[hybrid DFT (HSE06)] Ba2AgSb (Fm-3m): theoretical band gap = 0.49 eV
[PBEsol+SOC] SrScZn₄ (Pmmm): theoretical band gap = 0.00 eV
[hybrid DFT (HSE06)] Re₂CoZn (P4mm), fixed Mn₂CoZn cell: theoretical band gap = 0.00 eV
[HISS] Pd₂Te (P6₃/mmc): theoretical band gap = 0.00 eV
[HISS] SnTe (Cmcm): theoretical band gap = 0.00 eV; vs expt.: SnTe (rock salt): band gap = 0.18 eV (300 K, direct)
[DFT (PBEsol)] CaF2 (Fm-3m), +1% uniaxial strain along [110]: theoretical band gap = 7.21 eV; vs expt.: unstrained CaF2 (Fm-3m): band gap = 12.5 eV
[hybrid DFT (HSE06)] PdGeS₄ (P2/m): theoretical band gap = 1.01 eV
[DFT (r2SCAN)] HfGe (Pnma): theoretical band gap = 0.00 eV; vs expt.: band gap = 0 eV (metallic, no gap)
[B3LYP] ordered Mg₀.₆Zn₀.₄O (I4/mmm), +5.4% [001]/[100] shear strain: theoretical band gap = 4.39 eV
[PBE0-1/3] ordered Ba₀.₂Ca₀.₈O (C2/m): theoretical band gap = 6.13 eV
[DFT (PBEsol)] Y₄GaN₅ (C2/m): theoretical band gap = 0.52 eV
[DFT (r2SCAN)] Cd₃HgZn₂Se₆ (Cm): theoretical band gap = 0.81 eV